First-principles data

HISS predicts that CuGaO$_6$W$_2$ [R3] (+0.8% (0001) biaxial strain) has a calculated band-gap energy of 0.00 eV.
r2SCAN gives CuRuScZr [F$\bar{4}$3m] a calculated band-gap energy of 0.00 eV.
When O6Ta2Zn (Pbcn) is measured, the volume is 11.32 Å³/atom (diffraction). MACE-MPA-0 (machine-learned potential) predicts that O$_6$Ta$_2$Zn [C2] has an average volume per atom of 12.9 Å^3/atom.
r2SCAN predicts that BiCuIn [P6$_3$mc] (fixed AuInBi cell) (remark: without LO-TO splitting) has a highest phonon wavenumber at q = 0 (without LO–TO splitting) of 130 cm^-1.